When β-MoNi4 is calculated with HSE06, the calculated band gap is 0.00 eV. Experimentally, MoNi4 (I4/m) has a band gap of 0 eV (metallic, no gap). We ran HSE06 on Y3Au2Al (space group P4/mmm) and found that its calculated band gap is 0.00 eV. When a (001)-oriented D0a NbNi3 surface (9.0 Å film) is calculated with r2SCAN, the calculated band gap is 0.00 eV. When the (100) surface of ScZr2In3 (space group Cmmm) (8.8 Å film) is calculated with vdW-DF-cx, the calculated band gap is 0.00 eV. When a (101)-oriented Sb2Sr2Te surface (space group I4/mmm) (12.5 Å film) is calculated with PBEsol, the calculated band gap is 0.00 eV. We ran HSE06 on the (010) surface of Ta4W3 (space group Cm) (6.4 Å film) and found that its calculated band gap is 0.00 eV. When Mg3Pd3Ga2 (space group Cmcm) is calculated with optB88-vdW, the calculated band gap is 0.00 eV. We ran rSCAN on GaHf6Sb2 (space group P-62m) and found that its calculated band gap is 0.00 eV. When Mg2Ge (space group P-62m) is calculated with r²SCAN+SOC, the calculated band gap is 0.00 eV. As measured, Mg2Ge (CaF2 type, Fm-3m) has a band gap of 0.57 eV (indirect, optical). When ScTe (space group P63/mmc) is calculated with HISS, the calculated band gap is 0.00 eV. We ran HSE06 on the (111) surface of Mg6Si2N (space group Fm-3m) (19.5 Å film) and found that its calculated band gap is 0.00 eV. When a (11-20)-oriented Co2MoRh surface (space group P3m1) (6.6 Å film) is calculated with LDA, the calculated band gap is 0.00 eV. When a (10-10)-oriented GePdPt surface (space group P63mc) (7.1 Å film) is calculated with r2SCAN, the calculated band gap is 0.00 eV. We ran r2SCAN on a (11-20)-oriented ordered Mg0.25Cd0.25Zn0.5Te surface (space group P3m1) (11.0 Å film) and found that its calculated band gap is 2.36 eV. We ran vdW-DF-C09 on ordered Cd0.2Zn0.8Se0.6Te0.4 (space group Imm2) and found that its calculated band gap is 0.89 eV. We ran HSE06 on a (110) thin film of CdSb2Si (about 9 Å thick (on the ordered crystal's own axes), with As for the outermost Sb) and found that its calculated band gap is 0.92 eV. We ran HSE06 on OsSbTe (space group P21/c) and found that its calculated band gap is 1.54 eV. When Al2NiPb2Pd (space group P-4m2) is calculated with vdW-DF3-opt2, the calculated band gap is 0.00 eV. When a (11-20) thin film of ordered K0.5Na0.5GeAs (about 8 Å thick) is calculated with HSE12s, the calculated band gap is 0.86 eV. We ran HISS on a (10-10)-oriented CrNi5 surface (space group P-62m) (3.7 Å film) and found that its calculated band gap is 0.00 eV. We ran HSE06 on the (11-20) surface of LaYSeS (space group R3m) (4.0 Å film) and found that its calculated band gap is 0.00 eV. When CoNi3 (space group R-3m) is calculated with HSE06 (remark: doubtful: the cell isn't fully relaxed), the calculated band gap is 0.00 eV. We ran N12-SX on a (010)-oriented ordered Cd0.4Zn0.6Se0.4Te0.6 surface (space group Cm) (8.6 Å film) and found that its calculated band gap is 2.46 eV. When a (110)-oriented AgPdZn2 surface (space group Fm-3m) (8.7 Å film) is calculated with HISS, the calculated band gap is 0.00 eV. When a (10-10)-oriented AuGa surface (space group P63/mmc) (10.0 Å film) is calculated with r²SCAN+SOC, the calculated band gap is 0.00 eV. In the lab, bulk AuGa (Pnma) shows a band gap of 0 eV (a metal, no gap). When the (10-10) surface of Zr3PtNi2Zn3 (space group P-62m) (18.0 Å film) is calculated with MS-PBEl, the calculated band gap is 0.00 eV. When the (101) surface of ZnAl2Se4 (space group I-42m) (4.9 Å film) is calculated with HSE06, the calculated band gap is 2.12 eV. Experiment gives bulk ZnAl2Se4 (I-4) a band gap of 3.52 eV (13 K, optical energy gap). When Al2MoNbW12 (space group C2/m) is calculated with HISS, the calculated band gap is 0.00 eV. We ran HSE06 on CsLiTeBr2Cl4 (space group C2) and found that its calculated band gap is 3.56 eV. When As2F12Mn (space group P-1) is calculated with HSE06, the calculated band gap is 5.13 eV. We ran HISS+SOC on the (010) surface of BeCdHgTe3 (space group Cm) (4.3 Å film) and found that its calculated band gap is 2.89 eV. When Al5Cu2 (space group I4/mmm) is calculated with HSEsol, the calculated band gap is 0.00 eV.